Compound & Symmetry & System & experimental value & Functional & Remark & Result \\
\hline
Pb2SrInO6 & Fm-3m & - & - & DFT-PBEsol & - & volume 16 Å^3/atom \\
scandium tantalate & I-4m2 & - & - & DFT-PBEsol & - & bulk modulus K 177 GPa \\
LaH2F & P6/mmm & - & - & DFT-PBEsol & - & polycrystalline shear modulus in the Voigt-Reuss-Hill approximation 22.48 GPa; Young's modulus (Voigt–Reuss–Hill average) 59.94 GPa; second-order elastic constant C11 108.4 GPa; second-order elastic constant C12 32.08 GPa; second-order elastic constant C13 9.13 GPa \\
SnSi2 & Imm2 & - & - & DFT-PBEsol & - & ρ_calc 3.971 g/cm^3; mean nearest-neighbour (NN) spacing 2.433 angstrom; a-axis length 4.094 angstrom; b-axis lattice constant 12.29 angstrom; lattice parameter c 5.814 angstrom; Sn-site bond length averaged over the 4 nearest neighbours 2.582 angstrom \\
CdZnSe2 & R3m & - & - & DFT (LDA) & - & relative total energy (P-4m2 phase taken as zero) 10.78 meV/atom \\
ScNbAs2 & P-6m2 & under an applied pressure of 7.5 GPa & - & DFT-PBEsol & - & volume 18 Å^3/atom \\
K2AuAs & Cmcm & (001) in-plane biaxial strain of -2% & - & DFT-PBE & - & effective mass of electrons 0.30 mₑ \\
TiCu & P63/mmc & - & - & DFT (LDA) & - & magnetic moment per atom 0.3 μ_B/atom \\
TaW2Mo2 & Fmm2 & - & - & DFT-PBE & - & longest W bond length in the first coordination shell 3.248 angstrom \\
ordered Sb2S1.5Se1.5 & Pmc21 & - & - & PBE+D3(BJ) & - & a-axis length 3.915 angstrom; b-axis lattice constant 11.12 angstrom; lattice parameter c 11.33 angstrom; ρ_calc 5.525 g/cm^3; mean nearest-neighbour (NN) spacing 2.622 angstrom; minimum first-shell distance around S 2.582 angstrom \\
rock-salt tin selenide & - & - & - & AM05 & without LO-TO splitting & highest phonon wavenumber at q = 0 (without LO–TO splitting) 35 1/cm \\
α-tin & Fd-3m & - & volume = 34.19 Å³/atom (diffraction) & DFT-PBE & - & volume 37 Å^3/atom \\
magnesium phosphide & P-3m1 & (0001) in-plane biaxial strain of +1% & - & DFT-PBE & doubtful: the cell isn't fully relaxed & E_strained − E_unstrained 2.015 meV/atom; avg. in-plane stress (+ = tension) 1.462 GPa \\
ordered Ge0.25Si0.75 & P-4m2 & (100) in-plane biaxial strain of -1.5% & - & GFN1-xTB (tight binding) & - & lowest zone-centre optic mode frequency (negative when imaginary) 93.24 1/cm \\
Ag5Cl4Br & I4/mmm & - & - & GFN1-xTB (tight binding) & - & orientationally averaged effective hole mass (harmonic average) 0.633 mₑ; polycrystalline shear modulus in the Voigt-Reuss-Hill approximation 7.34 GPa; Young's modulus (Voigt–Reuss–Hill average) 21.16 GPa; second-order elastic constant C11 71.12 GPa; second-order elastic constant C12 65.15 GPa \\
CdHg4S5 & I-4m2 & +4.5% uniaxial strain along [110] & - & PET-OMat-S (machine-learned potential) & - & volume 27 Å^3/atom \\